Experiment gives MgSi2B12 (Pnma) a volume of 9.35 Å³/atom (diffraction). r²SCAN+rVV10 gives orthorhombic MgSi2B12 (space group Pnma, no. 62) a volume of 9.4 A^3/atom.